Formula & Symmetry & Case & Method & Result & experiment \\
\hline
Ti$_{4}$Cu$_{3}$CaO$_{12}$ & Im$\bar{3}$, No. 204 & neutral $\mathrm{V_{O}}$ center & r2SCAN & change of the net moment by a vacancy 0.64 μB & - \\
Ti$_{2}$Rb$_{2}$O$_{5}$ & P$\bar{4}$3m, No. 215 & - & r2SCAN & electronic permittivity by r2SCAN 2.64 & - \\
TlHf$_{21}$Ge$_{2}$C$_{14}$Sb$_{12}$ & R$\bar{3}$, No. 148 & - & r2SCAN & volume 20.5 Å³ per atom & - \\
RuO4 & C2/c & - & r2SCAN+U & volume 15.6 Å³ per atom & - \\
InCuTlLiS$_{4}$ & I$\bar{4}$, No. 82 & - & HSE06 & computed band gap 1.25 eV & - \\
ZrZnCaF$_{8}$ & I$\bar{4}$, No. 82 & - & a hybrid's calculation of manganese's light (HSE06 ΔSCF on r2SCAN+U's structure, scaled to measurement) & energy of Mn²⁺'s emission 2.32 eV & - \\
Sr4MnTi3O12 & Im-3m & - & r2SCAN+U & volume 11.7 Å³ per atom & - \\
Rh & P$\bar{6}$2m, No. 189 & - & r2SCAN & volume 14.8 Å³ per atom & Rh (Fm-3m): volume = 13.75 Å³/atom (diffraction) \\
SrTeO4 & Pbcn & - & r2SCAN & energy of formation -1.99 eV per atom & - \\
Ti2TaB4Bi & Pmmn & - & r2SCAN+rVV10 & density 8.83 g/cm³; energy above competing phases 93 meV/atom; cohesive energy 6.55 eV/atom; states at Fermi level 0.26 per eV per atom & - \\
Zn$_{2}$GaO$_{5}$B & Pbam, No. 55 & - & HSE06 & computed least direct gap 4.52 eV & - \\
MgCu$_{2}$Cs$_{2}$I$_{3}$Br$_{3}$ & P2$_{1}$/m, No. 11 & - & the study of doping limits (r2SCAN+rVV10, against HSE06's band edges) & p-type doping limit above the valence-band top -0.45 eV; n-type doping limit below the conduction-band bottom 2.44 eV & - \\